First-principles data

Compound	Space group	System	Method	Remark	Atomic volume [Å³/atom]	measured
RbCaSbI6	P312	-	GGA-PBEsol	-	47	-
NbIr	P4/mmm	+1% uniaxial strain along [001]	SCAN	-	16	unstrained NbIr (P4/mmm): volume 15.65 Å³/atom (diffraction)
Mg2STe	Pmc2_1	-	DFT-LDA	-	27	-
V3Mo4	I4/mmm	-	PET-MAD-S 1.6 (machine-learned potential)	-	15	-
V3Zn2	I4/mmm	+0.5% uniaxial strain along [110]	N12	-	13	-
CoNiO3	R-3	-	GGA-PBEsol	-	9	-
Ag4SnGeS6	Cm	at a pressure of 8 GPa	GGA-PBEsol	-	19	-
AuAsSe	P21/m	-	r²SCAN	-	21	-
CdBi2S4	R-3m	uniaxially strained by -0.75% along [1-100]	MACE-MPA-0+D3(BJ) (machine-learned potential)	-	24	-
Ba4SnGe3O12	P1	+2% biaxial strain parallel to (001)	PET-OMAD-S (machine-learned potential)	-	18	-
Pt6AgAu	P4/mmm	+3% biaxial strain parallel to (001)	r²SCAN	-	16	-
Cd3Mg3SSe5	Cm	-	GGA-PBEsol	-	26	-
Pb5Sn2Te7	Immm	-	GGA-PBEsol	-	33	-
Sn6Si3C	I-4m2	-	GGA-PBEsol	-	26	-
Fe6AlSi	R-3m	-	r²SCAN	-	12	-
MgHg4Zn2Te7	Imm2	-	r²SCAN	-	33	-
In2PbFeCl6	R-3	-	MACE-MPA-0 (machine-learned potential)	-	29	-
Cd4SnS5	R-3m	-	DFT-LDA	-	20	-
La2Zr2O7 pyrochlore	-	at a pressure of 6 GPa	HSE	-	14	La2Zr2O7 (Fd-3m) at ambient pressure: volume 14.26 Å³/atom (diffraction)
Pd2CuIn	P4/mmm	-	MACE-MPA-0 (machine-learned potential)	-	16	-
LuCu2Si	Cmcm	-	GGA-PBEsol	-	15	-
Cd6S2Se3Te	Pm	-	GGA-PBEsol	-	28	-
Sc2FeIr2CoAl2	P-4m2	-	GGA-PBEsol	-	14	-
Co2IrNi3Ga2	P-4m2	-	CHGNet 0.3.0 (machine-learned potential)	doubtful: it relaxed to a cell whose proportions differ from the given one's by over 8%	12	-
C8H4N2Se2	P21/c	at 0.5 GPa	rVV10	-	12	-
ZrNiSi3	Cmmm	at a pressure of 6 GPa	HISS+SOC	-	14	-
C5H10CdN4O4S2	P2_12_12_1	at a pressure of 2 GPa	HSE06+D3(BJ)	-	10	-
Mg2In4AlZnSn4	I222	-0.5% biaxial strain parallel to (010)	r²SCAN	-	25	-
Mn3C	Pnma	-	r²SCAN	-	9	-
RuB	Immm	-	PET-MAD-S 1.6 (machine-learned potential)	-	10	-
zinc-blende CdSe	F-43m	+2.25% uniaxial strain along [111]	PET-OMAD-S (machine-learned potential)	-	28	unstrained CdSe (P63mc): volume 28.05 Å³/atom (diffraction)
Ag4Tl4S6TeSe	P1	uniaxially strained by +1.2% along [001]	SevenNet-0 (machine-learned potential)	-	28	-